Simulation summary

Task: estimate the PBE result for Ti3Co3GeSi2 in P-62m.
Answer: cell volume per atom 13.3 Å^3/atom

Q: What does PET-MAD-S 1.6 (machine-learned potential) give for Ag6STeCl2 in C2, #5 (remark: doubtful: it relaxed to a cell whose proportions differ from the given one's by over 8%)?
A: The cell volume per atom is 23.5 Å^3/atom.

Task: estimate the PBEsol result for cubic perovskite SrNbO3 in Pm-3m, #221.
Answer: cell volume per atom 13.0 Å^3/atom
Measurements on SrNbO3 (Pnma) find a volume of 13.07 Å³/atom (diffraction).

Task: estimate the SevenNet-0 (machine-learned potential) result for Mg2ZnO3 in I4/mmm, #139.
Answer: cell volume per atom 9.8 Å^3/atom

Q: What does r2SCAN give for Sn2Ge3Si7 in Cm, #8?
A: The cell volume per atom is 22.8 Å^3/atom.

Q: What does PBEsol give for NiPtAg6Cu8 in Pm, #6 (+1.2% biaxial strain in the (010) plane)?
A: The cell volume per atom is 13.8 Å^3/atom.

Task: estimate the PBE result for WTiRh3Al7 in P312, #149.
Answer: cell volume per atom 15.1 Å^3/atom

Q: What does PBE give for monoclinic In2Ge2O7?
A: The cell volume per atom is 13.5 Å^3/atom.
Experimentally, In2Ge2O7 (C2/m) has a volume of 12.73 Å³/atom (300 K, diffraction).

Q: What does PBE give for GaAl3Sb4 in R3m, #160 (+1.5% biaxial strain in the (0001) plane)?
A: The cell volume per atom is 30.9 Å^3/atom.

Q: What does SCAN give for sphalerite (ZnS)?
A: The cell volume per atom is 19.4 Å^3/atom.
Experimentally, it has a volume of 19.78 Å³/atom (diffraction).

Task: estimate the r2SCAN+SOC result for CuAu-ordered Ga2SbAs (+1% biaxial strain in the (001) plane).
Answer: cell volume per atom 26.0 Å^3/atom

Q: What does PET-OMat-S (machine-learned potential) give for Bi2Te3 in Pnma?
A: The cell volume per atom is 37.8 Å^3/atom.
Experiment gives Bi2Te3 (R-3m) a volume of 33.95 Å³/atom (diffraction).